Q: What does DFT (PBEsol) give for wurtzite CdSe (under biaxial strain of -1% in the (0001) plane)?
A: The lattice parameter a is 4.264 Å, the c is 7.095 Å, the density ρ is 5.690 g/cm³, the mean NN distance is 2.625 Å, the smallest first-neighbour distance of cadmium is 2.625 Å and the maximum first-shell bond length around cadmium is 2.635 Å.
When unstrained CdSe (P63mc) is measured, a = 6.05 Å and the density is 5.74 g/cm³ (300 K).

Q: What does DFT (PBEsol) give for Au in Fm-3m (at 4 GPa)?
A: The lattice parameter a is 4.052 Å, the density ρ is 19.66 g/cm³, the mean NN distance is 2.865 Å, the smallest first-neighbour distance of gold is 2.865 Å, the maximum first-shell bond length around gold is 2.865 Å and the dilatation ΔV/V is -2.139 %.
In the lab, Au (ccp, Fm-3m) at ambient pressure shows a density of 19.32 g/cm³ (293 K). In the lab, Au (fcc, Fm-3m) at ambient pressure shows a = 4.08 Å.

Q: What does DFT (PBEsol) give for STeZn2 in R3m (uniaxial strain ∥ [0001]: -1.5%)?
A: The lattice parameter a is 4.060 Å, the c is 19.55 Å, the density ρ is 5.182 g/cm³, the mean NN distance is 2.391 Å, the smallest first-neighbour distance of zinc is 2.294 Å and the maximum first-shell bond length around zinc is 2.607 Å.

Q: What does DFT (r2SCAN) give for beta-cristobalite SiO2 in I-42d (at 4 GPa)?
A: The lattice parameter a is 4.628 Å, the c is 7.285 Å, the density ρ is 2.558 g/cm³, the mean NN distance is 1.611 Å, the smallest first-neighbour distance of oxygen is 1.611 Å and the maximum first-shell bond length around oxygen is 1.611 Å.
Experimentally, SiO2 (tridymite, orthorhombic) at ambient pressure has a density of 2.27 g/cm³. Experimentally, SiO2 (β-cristobalite, I-42d) at ambient pressure has a = 5.07, c = 7.17 Å.

Q: What does DFT (PBEsol) give for fluorite-type Cl2Sr (uniaxial strain ∥ [111]: -3%)?
A: The lattice parameter a is 6.888 Å, the density ρ is 3.226 g/cm³, the mean NN distance is 2.933 Å, the smallest first-neighbour distance of chlorine is 2.933 Å, the maximum first-shell bond length around chlorine is 2.999 Å and the average lateral strain is 1.162 %.
Experiment gives unstrained Cl2Sr (cubic, Fm-3m) a = 7 Å and a density of 3.05 g/cm³.

Task: estimate the DFT (PBEsol) result for rocksalt HLi.
Answer: lattice parameter a 3.973 Å, density ρ 0.842 g/cm³, mean NN distance 1.986 Å, smallest first-neighbour distance of hydrogen 1.986 Å and maximum first-shell bond length around hydrogen 1.986 Å
In the lab, HLi (Fm-3m) shows a = 4.085 Å (rock salt, X-ray diffraction) and a density of 0.772 g/cm³ (X-ray density).

Q: What does DFT (PBEsol) give for tantalum niobium silicide (TaNbSi) in P3m1?
A: The lattice parameter a is 3.314 Å, the c is 5.424 Å, the density ρ is 9.718 g/cm³ and the mean NN distance is 2.539 Å.

Q: What does r²SCAN+D3(BJ) give for CSi in Cmmm?
A: The lattice parameter a is 3.790 Å, the unit-cell parameter b is 9.627 Å, the c is 3.141 Å, the density ρ is 2.324 g/cm³, the mean NN distance is 1.620 Å and the smallest first-neighbour distance of carbon is 1.370 Å.
When CSi (moissanite, P63mc) is measured, the density is 3.22 g/cm³ (single crystal).

Task: estimate the DFT (PBEsol) result for NaCl-type INa.
Answer: lattice parameter a 6.402 Å, density ρ 3.795 g/cm³, mean NN distance 3.201 Å and mean nearest-neighbour (NN) distance of sodium for a coordination number of 6 3.201 Å
In the lab, it shows a = 6.46 Å (rock-salt (B1), 298 K) and a density of 3.67 g/cm³.

Task: estimate the DFT (PBEsol) result for antifluorite Li2Se in Fm-3m.
Answer: lattice parameter a 5.947 Å, density ρ 2.933 g/cm³, mean NN distance 2.575 Å, smallest first-neighbour distance of lithium 2.575 Å and maximum first-shell bond length around lithium 2.575 Å
In the lab, it shows a = 6.002 Å (antifluorite) and a density of 2.91 g/cm³.

Q: What does DFT (PBEsol) give for rocksalt SSc in Fm-3m?
A: The lattice parameter a is 5.152 Å, the density ρ is 3.740 g/cm³ and the mean NN distance is 2.576 Å.
In the lab, it shows a = 5.172 Å (300 K, powder X-ray diffraction) and a density of 3.66 g/cm³ (x-ray).

Q: What does DFT (PBEsol) give for potassium zinc phosphide (K4ZnP2) in R-3m?
A: The lattice parameter a is 5.580 Å, the c is 25.93 Å, the density ρ is 2.021 g/cm³, the mean NN distance is 2.811 Å and the mean nearest-neighbour (NN) separation for phosphorus is 2.197 Å.
In the lab, K4ZnP2 (R-3m) shows a = 5.664 Å (single crystal, single-crystal X-ray diffraction).